Calculated properties

Crystal & Space group & Case & expt. & Method & Remark & Result \\
\hline
Sr$_{2}$HfPbO$_{6}$ (strontium hafnium lead oxide) & #14 & (010) facet, d$_{slab}$ = 8.8 Å & - & HISS & - & computed minimum direct band gap 3.958 eV \\
cadmium metagermanate perovskite & - & - & - & mTASK & - & computed minimum direct band gap 2.735 eV \\
InGa$_{4}$P$_{5}$ (indium gallium phosphide) & #119 & - & - & GGA-PBEsol & - & computed minimum direct band gap 1.310 eV \\
CaCuBi intermetallic & - & slab cut parallel to the (110) plane, thickness ≈ 9 Å & - & LDA & doubtful: the gap is so narrow that the bands may be crossed or inverted & computed minimum direct band gap 0.060 eV \\
CoAlCl$_{6}$ (cobalt aluminum chloride) & #5 & - & - & HISS & - & computed minimum direct band gap 4.218 eV; directionally averaged hole effective mass (harmonic mean) 1.741 mₑ \\
ZnAlAsSe & R3m & (11-20) surface, 4.0 Å film & - & TASK & - & computed minimum direct band gap 3.768 eV \\
Ca$_{3}$VN$_{3}$ (calcium vanadium nitride) & #63 & (001) facet, d$_{slab}$ = 5.0 Å & - & GGA-PBEsol & - & computed minimum direct band gap 0.910 eV \\
strontium tellurate (SrTeO$_{4}$) & #13 & (010) facet, d$_{slab}$ = 12.1 Å & - & r²SCAN & - & computed minimum direct band gap 2.632 eV \\
Ga$_{3}$AlSeTe$_{5}$(010) slab & #8 & d$_{slab}$ = 8.3 Å & - & HSE & - & computed minimum direct band gap 2.133 eV \\
Sr$_{2}$Sc$_{2}$O$_{5}$ (strontium scandium oxide) & #12 & - & - & HISS & - & computed minimum direct band gap 6.040 eV \\
Rb$_{2}$KRhF$_{6}$ (rubidium potassium rhodium fluoride) & #225 & (110) facet, d$_{slab}$ = 6.3 Å & - & HISS & - & computed minimum direct band gap 5.552 eV \\
BeAg2SnS4 & I-42m & (100) surface, 13.1 Å film & - & r²SCAN & - & computed minimum direct band gap 1.125 eV \\
Na$_{4}$UO$_{5}$ (sodium uranium oxide) & #87 & (001) facet, d$_{slab}$ = 9.2 Å & - & TASK & - & computed minimum direct band gap 2.448 eV \\
barite (barium sulfate) & - & (001) facet, d$_{slab}$ = 3.6 Å & - & r²SCAN+D3(BJ)-ATM & - & computed minimum direct band gap 5.192 eV \\
HgZn$_{2}$Se$_{2}$Te(11-20) slab & #156 & d$_{slab}$ = 8.4 Å & - & HISS & - & computed minimum direct band gap 2.331 eV \\
Sb$_{2}$SSe$_{2}$ & #166 & free-standing 2D crystal, layer count 1 & Sb2SSe2 (alloy, Pnma): band gap = 1.25 eV (nanostructure, optical absorption) & HSEsol & - & computed minimum direct band gap 1.152 eV \\